Calculated properties

ThCoGeN (P4/nmm) by r2SCAN meta-GGA => density 9.01 g/cm³, energy above competing phases -20 meV/atom, cohesive energy 5.86 eV/atom, states at Fermi level 0.29 per eV per atom
Sn₆Sb₄OTe(010) (No. 8) by r2SCAN meta-GGA (remark: perhaps lowered by a distortion) => surface energy 0.30 J/m2
RuTaO5 (P2/c), neutral O vacancy by r2SCAN meta-GGA => change of the net moment by a vacancy 0.00 μB
Pt3Al (Pm-3m), (110) surface by r2SCAN meta-GGA => work function 4.81 eV
B2SO6 (R32), (21-31) surface by r2SCAN+rVV10 => surface energy 0.24 J/m2
MgRb₄O₃ (No. 14) by r2SCAN+rVV10 => net moment 0.00 μB/atom
Bi2Mg6O9 (Aem2) by r2SCAN+U => net moment 0.00 μB/atom
Zr₆K₂O₆N₃ (No. 162) by r2SCAN meta-GGA => shear modulus 65.8 GPa, Young's modulus 166 GPa
AgTa₅ (No. 65) by r2SCAN meta-GGA => energy of formation 0.12 eV/atom
Al₆Mg₃₁Ca₄ (No. 150) by r2SCAN meta-GGA => net moment 0.00 μB/atom
AlZn₂Hf(212) (No. 123) by r2SCAN meta-GGA => surface energy 2.01 J/m2
CoLaO₃ (No. 62) by r2SCAN+U => shear modulus 70 GPa, Young's modulus 184 GPa; vs experimental value: CoLaO3 (R-3c): Young's modulus 83 GPa (ceramic)
HfRu₂Si (No. 225) by r2SCANh => volume 14.4 Å³/atom
RhCsO₂ (No. 194) by r2SCAN meta-GGA => bulk modulus 123 GPa
Ga₂ZnTi (No. 123) by r2SCAN meta-GGA => energy of formation -0.41 eV/atom
bixbyite-type Fe₂O₃ by r2SCAN+U => volume 10.4 Å³/atom; vs experimental value: Fe2O3 (R-3c): volume 10.04 Å³/atom (diffraction)
HfAlYCaO₆(112̄) (No. 2) by r2SCAN meta-GGA => surface energy 1.55 J/m2
Hg₅S₅O₄ (No. 82) by r2SCAN+rVV10 => calculated band gap 1.43 eV
Ta₄In₃BaO₁₂ (No. 166) by r2SCAN meta-GGA => energy of formation -2.65 eV/atom
W₃Hf₃N (No. 227) by r2SCAN meta-GGA => net moment 0.00 μB/atom
Li3CuS2 (I-42d) by HSE06 hybrid DFT => net moment 0.00 μB/atom
Al₂NiMn (No. 123) by r2SCAN meta-GGA => shear modulus 77 GPa, Young's modulus 188 GPa
Zr₃Sc₇Na₃S₁₅ (No. 8) by r2SCAN meta-GGA => volume 21.0 Å³/atom
NbTiGe₄(311) (No. 22), slab: large by the study of adsorption in BEEF-vdW (on RPBE's structures) => spread of the adsorption energy of H over BEEF-vdW's ensemble 0.06 eV